Calculated properties

Task: estimate the rVV10 result for CsCl-type AlSc.
Answer: lattice constant a 3.370 Å
In the lab, it shows a = 3.45 Å (CsCl type, 298 K).

Task: estimate the B3LYP result for CaCuP2O7 (P21/c).
Answer: lattice constant a 5.289 Å, lattice constant b 8.143 Å, lattice constant c 13.475 Å and cell angle β 110.66 degrees

Q: What does vdW-DF-cx give for CdSiP2 (I-42d)?
A: The lattice constant a is 5.666 Å and the lattice constant c is 10.498 Å.
Measurements on CdSiP2 (I-42d) find a = 5.678 Å.

Q: What does r2SCANh give for rock salt LiCl?
A: The lattice constant a is 5.108 Å.
As measured, it has a = 5.14 Å (298 K).

Q: What does optB88-vdW give for CdCl2-type NiI2?
A: The lattice constant a is 3.956 Å and the lattice constant c is 19.306 Å.
When it is measured, a = 3.934, c = 19.809 Å (single crystal, single-crystal X-ray diffraction).

Task: estimate the BLYP result for Ir.
Answer: lattice constant a 3.936 Å
In the lab, it shows a = 3.839 Å (fcc, synthetic).

Q: What does HSEsol give for Zn3P2S8 (P-4n2)?
A: The lattice constant a is 7.772 Å and the lattice constant c is 9.014 Å.
Measurements on it find a = 7.823, c = 9.053 Å (diffraction).

Q: What does OFR2 give for CoSb3 (Im-3)?
A: The lattice constant a is 8.997 Å.
Measurements on it find a = 9.035 Å (skutterudite, 298 K).

Q: What does AM05 give for B1 PbS?
A: The lattice constant a is 5.916 Å.
In experiments on it, a = 5.936 Å (galena).

Task: estimate the GGA-PBEsol result for B2 RuAl (Pm-3m).
Answer: lattice constant a 2.976 Å
Experimentally, it has a = 2.992 Å (quoted from Fleischer et al.).

Task: estimate the B3LYP result for Ba6Al4B14O33 (P-1).
Answer: lattice constant a 7.099 Å, lattice constant b 14.111 Å, lattice constant c 14.872 Å, cell angle α 87.01 degrees, cell angle β 88.87 degrees and cell angle γ 84.01 degrees

Task: estimate the vdW-DF-cx result for AuI (P42/ncm).
Answer: lattice constant a 4.194 Å and lattice constant c 14.103 Å
In experiments on it, a = 4.36 Å (AuI type, tetragonal).

Q: What does HSEsol give for tellurobismuthite (Bi2Te3)?
A: The lattice constant a is 4.351 Å and the lattice constant c is 30.964 Å.
In experiments on Bi2Te3 (R-3m), a = 4.383, c = 30.487 Å (hexagonal).

Q: What does LDA give for γ'-MoBi2O6?
A: The lattice constant a is 16.858 Å, the lattice constant b is 22.114 Å, the lattice constant c is 5.486 Å and the cell angle β is 90.34 degrees.

Q: What does r²SCAN give for L12 Pd3Sn (Pm-3m)?
A: The lattice constant a is 4.004 Å.
In the lab, Pd3Sn (Pm-3m) shows a = 3.97 Å (cubic (fcc)).

Q: What does LDA give for CaB6 (Pm-3m)?
A: The lattice constant a is 4.088 Å.
When it is measured, a = 4.152 Å (CaB6 type, 300 K, X-ray diffraction).

Task: estimate the r²SCAN result for kagome Sn2Fe3.
Answer: lattice constant a 5.333 Å and lattice constant c 20.008 Å
Experiment gives it a = 5.344, c = 19.845 Å (rhombohedral).

Task: estimate the LDA result for B2 GaRh (Pm-3m).
Answer: lattice constant a 2.970 Å
Measurements on GaRh (Pm-3m) find a = 3.01 Å (CsCl type).

Task: estimate the r2SCAN-L result for Pb4Ga4GeS12 (P-421c).
Answer: lattice constant a 12.803 Å and lattice constant c 6.183 Å
Experimentally, it has a = 12.673, c = 6.128 Å.

Q: What does GGA-PBEsol give for RbPSe6 (Pca21)?
A: The lattice constant a is 11.863 Å, the lattice constant b is 6.780 Å and the lattice constant c is 11.202 Å.
When it is measured, a = 11.776, b = 6.858, c = 11.46 Å (293 K, diffraction, on the paper's own axes).

Q: What does r²SCAN give for Ti4CdCu3O12 (Im-3)?
A: The lattice constant a is 7.384 Å.
In the lab, it shows a = 7.39 Å (diffraction).

Task: estimate the HSEsol result for CdI2-type MgI2.
Answer: lattice constant a 4.129 Å and lattice constant c 7.084 Å
As measured, it has a = 4.14, c = 6.9 Å (CdI2 type).

Task: estimate the BLYP result for Hg3Tl2Te4 (C2/c) (remark: it relaxed far from the starting structure).
Answer: lattice constant a 14.799 Å, lattice constant b 7.474 Å, lattice constant c 19.961 Å and cell angle β 115.05 degrees

Task: estimate the r2SCAN+rVV10 result for BiTlS2 (R-3m).
Answer: lattice constant a 4.095 Å and lattice constant c 22.098 Å
As measured, it has a = 4.15 Å (rhombohedral, hexagonal axes).